First-principles data

According to MACE-MPA-0+D3(BJ) (machine-learned potential), N₂O₂Pt (R3̄m, no. 166) (uniaxial strain ∥ [11̄00]: +1.2%) (remark: doubtful: it relaxed to a cell whose proportions differ from the given one's by over 8%) has an E_strain of 1.098 meV per atom and a σ (uniaxial, tension positive) of 1.997 GPa.
At the PBEsol level, BGa₃P₄ (I4̄2m, no. 121) (chemically ordered, Fmm2) shows a cell volume per atom of 17.6 Å³/atom.
At the r2SCAN+D3(BJ) level, V2TiReS8 (Amm2) (remark: doubtful: a missing or small moment may come from starting with too little spin, or none) shows an energy measured from that of the Pmm2 ordering with an unlike-pair fraction of 57% of 11.37 meV per atom.
According to HSE06, Ag₃SSe₃Ta (R3m, no. 160) ((112̄0) in-plane biaxial strain of +2%) has a theoretical electronic band gap of 2.42 eV.
At the r2SCAN level, the lead cadmium telluride Pb₆CdTe₇ (I4/mmm, no. 139) shows a ΔEf of -0.49 eV/atom.
At the MACE-MPA-0 (machine-learned potential) level, double perovskite CaIrO₆Sr₂ (remark: not the ground state) shows a ΔEf of -2.28 eV/atom.
According to PET-OMat-S (machine-learned potential), BaSn2O5 (C2/m) has a lowest zone-centre optic mode frequency (negative when imaginary) of -48.57 cm-1.
In the lab, Au3Zn (Cmce) shows a volume of 16.26 Å³/atom (diffraction). At the MACE-MPA-0 (machine-learned potential) level, Au3Zn (Immm) shows a cell volume per atom of 17.3 Å³/atom.
At the PBEsol level, intermetallic FeCoPt₂Ni₄ (P4̄m2, no. 115) shows a magnetization M of 0.98 Bohr magnetons per atom.
At the PBEsol level, intermetallic CoPd₂ (Immm, no. 71) shows a DOS within ~0.2 eV of EF of 0.957 states/eV per atom, a Fermi-surface average of vF of 3.278 10⁵ m/s, a degree of spin polarisation around EF of -71.49 %, a Hill-averaged shear modulus GH of 85.24 GPa, a polycrystalline Young's modulus (Hill) of 225.1 GPa and a largest local magnetic moment (spin contribution) of 2.014 μ_B.
According to HSE06, A15 AlNb₃ has a DOS within ~0.2 eV of EF of 1.244 states/eV per atom.
According to r2SCAN, spinel Co3Se4 (Fd-3m) has an isotropic Poisson ratio (VRH) of 0.345, a vL (polycrystal) of 4.908 km s⁻¹, an aggregate shear-wave velocity VS of 2.390 km s⁻¹ and a Debye temperature ΘD from the average sound velocity of 312.4 K.